Calculated properties

With r2SCANh, we obtain for C15 Co₂Ta a unit-cell edge length a of 6.774 Å. Measurements on Co2Ta (Fd-3m) find a = 6.72 Å (β, C15 Cu2Mg type, high-temperature phase).
With revPBE, we obtain for Mo₂Ag₂O₇ in P-1 (remark: it relaxed far from the starting structure) a calculated Eg (direct) of 2.61 eV. In the lab, Mo2Ag2O7 (P-1) shows a smallest direct gap of 2.71 eV (diffuse reflectance).
Calculations on RbSb in P212121 (on the r2SCAN+rVV10 structure) with B3LYP yield a calculated Eg (direct) of 1.53 eV. Experiment gives it a band gap of 0.88 eV.
With vdW-DF2, we obtain for cubic BaSnO3 in Pm-3m an average volume per atom of 15 Å3/atom. As measured, it has a volume of 13.87 Å³/atom (diffraction).
Calculations on ZnDyCsTe₃ in Cmcm (geometry from r2SCAN plus rVV10 nonlocal correlation) with B3LYP (remark: 4f levels left out) yield a calculated bandgap of 2.5 eV. In the lab, it shows a band gap of 2.12 eV (orthorhombic, approximate).
With r2SCAN+rVV10, we obtain for perovskite OsNaO₃ a single-crystal elastic constant C33 of 270 GPa, a single-crystal elastic constant C44 of 72.6 GPa and a single-crystal elastic constant C66 of 80.1 GPa.
With BEEF-vdW, with its ensemble's spread, we obtain for MnP-type PdGe in Pnma an E_form of -0.4 eV/atom.
Calculations on alpha-SnSe in Pnma (geometry from r2SCAN plus rVV10 nonlocal correlation) with QSGW with the vertex yield a calculated Eg (direct) of 1.63 eV. In the lab, it shows a smallest direct gap of 1.07 eV (orthorhombic (GeS-type, Pnma), single crystal, 20 K, photoreflectance).